NaTlF$_{4}$ (space group P3, no. 143) | r2SCAN | magnetization M 0.00 μB per atom
CsLiZn2Br6 (space group P1) | r2SCAN | electronic contribution to the dielectric constant from r2SCAN 3.14
BaO$_{2}$H$_{2}$(O$_{2}$) (space group P$\bar{1}$, no. 2) | r2SCAN | K$_{0}$ 52 GPa
U$_{4}$CPS$_{2}$ (space group R$\bar{3}$m, no. 166) | HSE06 | calculated band-gap energy 0.00 eV
WC-type osmium monoboride, non-spin-polarized | r2SCAN | G 233 GPa | Young's modulus (Y) 579 GPa
YTa$_{2}$Os$_{3}$ (space group P4/mmm, no. 123) | r2SCAN | formation enthalpy -0.37 eV/atom
Ca$_{7}$Zr$_{3}$Sb$_{2}$O$_{18}$ (space group P1, no. 1) | r²SCANh | magnetization M 0.00 μB per atom
Rb$_{2}$AgTaS$_{4}$ (space group Fddd, no. 70) | HSE06 | calculated lowest direct bandgap 3.21 eV
VNiSb (space group F$\bar{4}$3m, no. 216) | r²SCAN+rVV10 | magnetization M 0.67 μB per atom
Rb$_{2}$PtSe$_{2}$ (space group Immm, no. 71) | r2SCAN | electronic contribution to the dielectric constant from r2SCAN 5.42
La2CoNiZn2 (space group Pmc21) | PBE | formation enthalpy -0.28 eV/atom
BiGaO$_{3}$ (space group Cm, no. 8) | optB86b-vdW | formation enthalpy -1.66 eV/atom
LiAuF$_{6}$ (lithium hexafluoroaurate) (space group R$\bar{3}$c, no. 167) | r2SCAN | average volume per atom 12.6 A^3/atom
U$_{4}$O$_{4}$Te$_{3}$ (space group I4/mmm, no. 139) | r2SCAN | volumetric mass density 9.95 g/cm3 | cohesive energy per atom 6.20 eV/atom | DOS(E$_{F}$) 0.27 per eV per atom
Co$_{2}$FeO$_{4}$ (iron cobaltite) (space group Imma, no. 74) | r2SCAN | magnetization M 0.29 μB per atom [measured: Co2FeO4 (spinel, Fd-3m): saturation moment per atom = 0.143 μB]
CaAl2O4 (space group P2/m) | r2SCAN | volumetric mass density 3.48 g/cm3 | cohesive energy per atom 6.17 eV/atom [measured: CaAl2O4 (orthorhombic): density = 2.98 g/cm³ (single crystal)]
Ca7Fe2O9 (space group Cm) | r²SCAN+U (remark: the magnetic order is undecided) | maximum magnetic moment on an individual atom 3.50 μB | saturation magnetic polarisation J$_{s}$ 0.40 T | energy change from FM to the most stable non-FM ordering 0.0 meV per magnetic atom
D03 Fe$_{3}$Co (space group Fm$\bar{3}$m, no. 225) | r2SCAN | formation enthalpy -0.11 eV/atom
Co$_{7}$Ni (space group P4/nmm, no. 129) | r2SCAN | volumetric mass density 9.07 g/cm3 | energy above the convex hull of competing phases 12 meV/atom | cohesive energy per atom 4.72 eV/atom | DOS(E$_{F}$) 0.68 per eV per atom
SrP3 (space group C2/m) | HSE06 | calculated band-gap energy 0.96 eV
CuNbO$_{3}$ (space group C2/m, no. 12), temperature: 1200 | PET-MAD corrected by r²SCAN | mean linear thermal expansion coefficient from 300 to 1200 K by molecular dynamics with a DFT-corrected potential 4.8 ppm/K | magnitude of the mean linear thermal expansion coefficient from 300 to 1200 K 4.8 ppm/K
Li$_{2}$SiTeO$_{6}$ (space group P$\bar{3}$1c, no. 163) | r²SCAN+rVV10 | volumetric mass density 4.57 g/cm3 | cohesive energy per atom 4.89 eV/atom
CaReO$_{3}$ (space group R$\bar{3}$c, no. 167) | BEEF-vdW | average volume per atom 12.2 A^3/atom
CsAl(CO$_{3}$)$_{2}$ (space group R$\bar{3}$c, no. 167) | r2SCAN | volumetric mass density 3.54 g/cm3 | cohesive energy per atom 5.73 eV/atom
Cs$_{2}$CaGe$_{4}$ (space group R3, no. 146) | HSE06 | formation enthalpy -0.25 eV/atom
Hf2BN (space group Cmcm) | PBE | volumetric mass density 12.74 g/cm3 | energy above the convex hull of competing phases 49 meV/atom | cohesive energy per atom 7.30 eV/atom | DOS(E$_{F}$) 0.27 per eV per atom
LiCdP (space group P$\bar{3}$m1, no. 164) | r2SCAN | average volume per atom 18.8 A^3/atom
Mn$_{3}$SeS$_{2}$ (space group Immm, no. 71) | a test of r²SCAN's magnetic order (no splitting calculated) | HSE06 mean altermagnetic band splitting 0.000 eV
ordered Rb$_{0.2}$Li$_{0.8}$F (space group I4$_{1}$/amd, no. 141) | r²SCAN0 | magnetization M 0.00 μB per atom
Ni2In-type barium difluoride | r²SCAN+rVV10 | average volume per atom 16.4 A^3/atom [measured: BaF2 (Fm-3m): volume = 19.86 Å³/atom (diffraction)]
CoAs$_{2}$P (space group Immm, no. 71) | r²SCAN+rVV10 | average volume per atom 16.1 A^3/atom
Ta$_{3}$Ni$_{5}$ (space group P4/mmm, no. 123) | r2SCAN | calculated band-gap energy 0.00 eV